Computed values

formula, symmetry, case, functional, volume [Å3/atom], experiment
Ti2CTe2, I4/mmm, -, rev-vdW-DF2, 22.3, -
Si, -, -, revPBE, 20.6, "volume 20.02 Å³/atom (298 K, diffraction)"
Ag3Bi2SbS6, P-3m1, -, DFT (LDA), 20.5, -
L12 Ni3Fe, Pm-3m, -, AM05, 10.6, volume 11.14 Å³/atom (diffraction)
Hf3ZrO8, Pmm2, -, MACE-MPA-0 (machine-learned potential), 11.4, -
ordered YGa0.75Al0.25N2, P3m1, -, PET-OMat-S (machine-learned potential), 14.9, -
MoCoAl10, R-3, -0.5% uniaxial strain along [1-100], DFT (LDA), 14.5, -
SrAlSnH, P3m1, -, SCAN, 22.4, -
MoReS6, P4/m, -, r2SCAN+rVV10, 20.4, -
TiNbCo4, F-43m, -1.5% biaxial strain in the (110) plane, PET-MAD-S 1.6 (machine-learned potential), 11.9, -
CdAlInTe4, I-4, -, DFT (PBE), 35.4, -
AlBNP, P-6m2, -0.75% biaxial strain in the (0001) plane, PBE+D3(BJ), 13.8, -
BaEu3I8, I4/mmm, -, PBE+U, 44.4, -
Ge9Si, R3m, +1.2% biaxial strain in the (0001) plane, PET-OMAD-S (machine-learned potential), 22.9, -
PbSn4S5, I4/mmm, -, DFT (PBEsol), 24.1, -
Ti8C5, R-3m, -, PET-OMat-S (machine-learned potential), 12.4, -